First-principles data

HSE06@PBE run on Ga₅AlN₆ (P31m) finished: calculated direct gap Eg,dir = 3.336 eV
DFT-PBE run on yttrium orthoniobate (P2/c) (remark: doubtful: it includes the strain energy of another functional's geometry) finished: E_f = -3.23 eV atom⁻¹
HSE06@PBE run on SnGeS2 (P21/m), sheet, 1 layer finished: ionisation energy = 5.07 eV
PET-OMat-S (machine-learned potential) run on In₂Cu₃ScO₆ (C2/m), neutral In self-interstitial, vs. pure elements, 36 atoms/cell finished: ΔEf = 2.29 eV
WC run on hafnium monocarbide (I4/mmm), Hf-site Sc, biaxial ε∥ = +0.5% on (001), 25% Sc finished: average DOS within approximately ±0.4 eV of the Fermi level = 0.265 states/eV per atom
DFT-PBE run on Pt₂HfS₆, nanosheet finished: electron affinity = 4.64 eV
DFT-PBE run on MoWGe₂Si₂ (Amm2), (010) surface, t_film = 9.3 Å finished: specific surface energy = 1.87 J/m^2
DFT-PBE run on schafarzikite-type zinc antimonite, Zn-site Al, on 1 of 4 sublattice sites finished: substitution energy E_sub = -2.66 eV
DFT-PBEsol run on 6R-CaGe2 (R-3m), (11-20) surface, 8.0 Å film finished: calculated bandgap = 0.00 eV
DFT-PBE run on MoTiGe₂Si₂ (C2), (100) surface, t_film = 4.2 Å finished: specific surface energy = 1.24 J/m^2
revPBE run on Ge₃Si (P3m1), (112̄0) surface, film thickness: 10.0 Å, termination: H finished: ionisation energy = 4.48 eV
DFT-PBEsol run on Hf2Mo2CN (Cmmm), (100) surface, 10.4 Å film finished: average distance from each atom to its closest neighbor = 2.113 Å, extent of the slab's atomic coordinates along the surface normal = 9.493 Å, shortest nearest-neighbor distance = 1.993 Å
r2SCAN+D4 run on BiSbTe₃ (R3̄m), nanosheet, layer count 1 finished: cleaving energy = 0.26 J/m^2
HSE06@PBE run on rock-salt NaCl (Fm3̄m), neutral Cl monovacancy, periodic cell with 32 atoms finished: calculated largest gap near EF = 4.752 eV, calculated energy gap between occupied and unoccupied states = 0.840 eV, total spin moment ms of the cell = 1 μB, largest atomic spin magnetic moment = 0.014 μB [measured: undoped NaCl (Fm-3m): band gap 8.5 eV]
DFT-PBEsol run on Ge₂Sb₂S₂Te₃ (Cm) finished: E_f = -0.09 eV atom⁻¹
DFT-PBE run on magnesium metatitanate, (0001)-oriented film, thickness ≈ 9 Å finished: electron affinity = 2.21 eV